Simulation summary

Task: estimate the MGGAC result for BrI5Tl2V in I4mm, #107.
Answer: net magnetization 0.11 Bohr magnetons per atom

Task: estimate the OFR2 result for AlB4Mn2W in Pmmm, #47 (on the lattice of CrMn2AlB4).
Answer: net magnetization 0.24 Bohr magnetons per atom

Task: estimate the r2SCAN-L result for Co8Ir in I4/mmm, #139 (at 16 GPa).
Answer: net magnetization 1.49 Bohr magnetons per atom

In experiments on UCu2Si2 (I4/mmm), the net moment is 0.35 μB/atom (at 2 K, by magnetisation measurements, on a single crystal).
Q: What does HSE12s give for UCu2Si2 in P4/nmm?
A: The net magnetization is 0.43 Bohr magnetons per atom.

Q: What does PBEsol give for C4H24Cl2N8NiO8Se4 in P-1, #2 (on the lattice of C4H24Cl2N8NiO8S4)?
A: The net magnetization is 0.04 Bohr magnetons per atom.

Task: estimate the HSE06+D3(BJ) result for O in P41212, #92 (at 6 GPa).
Answer: net magnetization 1.00 Bohr magnetons per atom

Experiment gives CuCr2Te4 (normal spinel, Fd-3m) a saturation moment per atom of 0.704 μB.
Q: What does PBEsol give for CuCr2Te4 in Fd-3m (spins tetrahedral)?
A: The net magnetization is 0.00 Bohr magnetons per atom.

Q: What does BEEF-vdW give for Te5V in Cmcm, #63?
A: The net magnetization is 0.17 Bohr magnetons per atom.